We ran r2SCAN meta-GGA on HgV2O6 (C2) and found that its calculated density is 3.28 g/cm^3 and its cohesion energy is 4.98 eV atom⁻¹.

When RbCu2I2Br (Cmcm) is calculated with HSE06 hybrid DFT, the calculated smallest direct gap is 3.48 eV.

We ran HSE06 hybrid DFT on LiTbO₂ (R3̄m) (remark: 4f levels left out) and found that its calculated smallest direct gap is 6.41 eV.

When BiOF (P6₃mc) is calculated with r2SCAN meta-GGA, the mean atomic volume is 14.1 Å^3/atom. Experimentally, BiOF (P4/nmm) has a volume of 14.66 Å³/atom (diffraction).

When MgNiO₃ (P6₃22) is calculated with r2SCAN+U, the calculated bandgap energy is 1.81 eV.

When ReN₂Cl₃ (Cm) is calculated with r2SCAN+rVV10, the mean atomic volume is 26.9 Å^3/atom.

When alpha-NaFeO2-type SrHfN₂ (R3̄m) is calculated with r2SCANh, the formation energy is -1.60 eV atom⁻¹.

We ran r2SCAN meta-GGA on GdMg₃Ag₄ (Im3̄m) and found that its formation energy is -0.11 eV atom⁻¹.

We ran r2SCAN+U+rVV10 on TiCl₃ (C2/c) and found that its calculated density is 2.88 g/cm^3 and its formation energy ΔEcp relative to the most competing phases is 59 meV atom⁻¹. In the lab, TiCl3 (hexagonal) shows a density of 2.64 g/cm³ (298 K).

We ran DD-r2SCANH with spin-orbit coupling on ordered Hg₀.₈Cd₀.₂O (C2) and found that its calculated bandgap energy is 2.63 eV.

When ZnF₂ (Pa3̄) is calculated with r2SCAN meta-GGA, the calculated smallest direct gap is 4.31 eV. Measurements on ZnF2 (P42/mnm) find a band gap of 7.0 eV.

When PdGa₅ (I4/mcm) is calculated with DFT (PBE), the calculated density is 7.04 g/cm^3, the formation energy ΔEcp relative to the most competing phases is -6 meV atom⁻¹, the cohesion energy is 3.05 eV atom⁻¹ and the density of states at the Fermi level is 0.26 per eV per atom.

When V₆Ge₂C (C2/m) is calculated with r2SCAN meta-GGA, the calculated density is 6.71 g/cm^3, the cohesion energy is 5.23 eV atom⁻¹ and the density of states at the Fermi level is 0.467 per eV per atom.

When FrAlHBr3 (P21/c) is calculated with HSE06+D3, the mean atomic volume is 31.7 Å^3/atom.

When Cs₃AlO₃ (P2₁/c) is calculated with a learned potential, on a structure that the potential relaxed and DFT didn't, the MLIP-relaxed volume (no DFT relaxation) is 22.37 Å^3/atom, the E_f (MLIP energy and geometry, not DFT-relaxed) is -2.194 eV atom⁻¹ and the energy relative to competing phases from a machine-learning potential, on a geometry optimized with the potential but not with DFT is -11 meV atom⁻¹.

When CuMnF₆ (I4/mmm) is calculated with r2SCAN meta-GGA, the largest atom-resolved magnetic moment is 2.50 Bohr magnetons, the magnetization is 0.00 T and the FM stabilisation energy against the most favourable competing order is -8 meV per magnetic atom.

We ran r2SCAN+rVV10 on RbKGe₂Cl₆ (P2₁) and found that its formation energy is -1.54 eV atom⁻¹.

We ran r2SCAN meta-GGA on RbNbO₃ (P4mm) and found that its mean atomic volume is 16.2 Å^3/atom. Experiment gives RbNbO3 (P-1) a volume of 17.27 Å³/atom (diffraction).

We ran r2SCAN+rVV10 on OsOBr (P2/c) (spin-unpolarized) and found that its calculated density is 8.91 g/cm^3, its cohesion energy is 4.52 eV atom⁻¹ and its density of states at the Fermi level is 0.513 per eV per atom.

When YPd6In (P4/mmm) is calculated with DFT (PBE), the bulk modulus is 132 GPa.

When IrTeI (F-43m) is calculated with r2SCAN+D3, the calculated bandgap energy is 1.11 eV.

We ran r2SCAN meta-GGA on Pt₄Sn₆Sb₃Te₃ (R3) and found that its calculated density is 8.72 g/cm^3, its cohesion energy is 3.97 eV atom⁻¹ and its density of states at the Fermi level is 0.29 per eV per atom.

When K₂Li₃CuS₃ (Imm2) is calculated with r2SCAN meta-GGA, the net spin moment is 0.00 μB per atom.

When Ge(TeO₃)₂ (P2₁/c) is calculated with HSE06 hybrid DFT, the net spin moment is 0.00 μB per atom.